Calculated properties

HSE06+D3 gives hexagonal cadmium monosulfide a volume per atom of 24.5 Å³ per atom. As measured, it has a volume of 25.12 Å³/atom (diffraction).
r2SCAN+rVV10 predicts that Zn4TeSe3 in R3m has a volume per atom of 23.9 Å³ per atom.
r²SCAN gives the (10-10) NiAuBi2 surface in P-3m1 (treated as non-magnetic) a specific surface energy of 0.57 J/m2.
r²SCAN predicts that the (100) MgCdGe2As4 surface in I-4 (remark: on (100), C next to Cd, O to Cd and Ge) has a CO2 dissociation barrier starting from the gas-phase molecule at the r2SCAN level of 0.728 eV, a r²SCAN co-adsorption energy of adjacent CO2 fragments of 0.36 eV and a r2SCAN saddle-point energy for CO2 dissociation of 0.73 eV.
r²SCAN predicts that SrBiO3 in P21/c has a volume per atom of 15.5 Å³ per atom. In the lab, it shows a volume of 15.38 Å³/atom (diffraction).
r²SCAN predicts that the (112) CuAu-type InGaAs2 surface (remark: on (112), C next to Ga, H to As) has a dissociation barrier of adsorbed CH4 (r2SCAN) of 1.83 eV, a CH4 dissociation barrier starting from the gas-phase molecule at the r2SCAN level of 1.731 eV, a r²SCAN co-adsorption energy of adjacent CH4 fragments of 0.34 eV and a r2SCAN saddle-point energy for CH4 dissociation of 1.73 eV.
r2SCAN+rVV10 gives β-calcium orthosilicate in P21/c a bulk elastic modulus of 114 GPa. In experiments on it, the bulk modulus is 103 GPa (powder).
r²SCAN predicts that Y4PtS2 in Cmcm (remark: the magnetic order is undecided) has a maximum on-site magnetic moment of 0.04 Bohr magnetons, a saturation magnetic polarisation J_s of 0.03 T and an abs((N_↑ − N_↓)/(N_↑ + N_↓)) at E_F of 6 %.
r²SCAN predicts that Zr2CBi in P63/mmc (treated as non-magnetic) has a ΔH_f of -0.76 eV atom⁻¹.
HSE06 gives Ca2Zr3O8 in C2/m a calculated smallest direct band-gap energy E_g,dir of 5.51 eV and a calculated E_g (with SOC) of 5.40 eV.
r2SCAN+rVV10 gives Ag3Au2 in C2/m (remark: 59% if the elements aren't told apart) an area fraction of the dominant facet family in the Wulff shape of 31 %.
an optimally tuned hybrid gives NdH2Br in R-3m (remark: 4f levels left out) a calculated band gap of 3.08 eV.
optB86b-vdW gives Ti3Te2 in I4/mmm a calculated band gap of 0.00 eV.
r²SCAN predicts that the (113) Er2FeGa8 surface in P4/mmm has a specific surface energy of 1.13 J/m2.
r²SCAN predicts that ZrFe4Al in F-43m has a total magnetic moment per atom of 1.25 μ_B/atom.
r²SCAN predicts that the (2-1-12) Zr6O surface in P-31m has a specific surface energy of 1.89 J/m2.